Calculations on CdSnO3 (R32) with SevenNet-l3i5 (machine-learned potential) yield a mean atomic volume of 13.5 Å³ per atom.
With MACE-MPA-0 (machine-learned potential), we obtain for CoNi4Si10 (I4/mmm) (+0.5% biaxial strain in the (001) plane) a mean atomic volume of 13.4 Å³ per atom.
Calculations on In2SeS (P-3m1) with CHGNet 0.3.0+D3(BJ) (machine-learned potential) yield a mean atomic volume of 27.7 Å³ per atom.
Calculations on HfMg (P-6m2) with PET-OMat-S (machine-learned potential) yield a mean atomic volume of 22.0 Å³ per atom.
With TPSS, we obtain for AlSb (F-43m) a mean atomic volume of 29.9 Å³ per atom. In the lab, it shows a volume of 28.86 Å³/atom (diffraction).
Calculations on ZrTi2 (P6/mmm) (+1.5% biaxial strain in the (0001) plane) with EAM (force field) yield a mean atomic volume of 20.0 Å³ per atom.
With MACE-MPA-0 (machine-learned potential), we obtain for Ag3Cu3Sn2 (Pmm2) (at 5 GPa) a mean atomic volume of 16.2 Å³ per atom.
With WC, we obtain for CuNi (P4/mmm) a mean atomic volume of 10.8 Å³ per atom.
With MACE-MPA-0 (machine-learned potential), we obtain for Au3Ag3Sn2 (Pmm2) a mean atomic volume of 19.6 Å³ per atom.
Calculations on ZnHgS2 (P-4m2) (+0.75% uniaxial strain along [100]) with DFT-PBE yield a mean atomic volume of 23.6 Å³ per atom.
Calculations on CsLiWO4 (I-4) with PET-MAD-S 1.6 (machine-learned potential) yield a mean atomic volume of 20.5 Å³ per atom.
With DFT-PBE, we obtain for Fe (Fm-3m) (remark: doubtful) a mean atomic volume of 10.3 Å³ per atom. Experiment gives Fe (Im-3m) a volume of 11.78 Å³/atom (298 K, diffraction).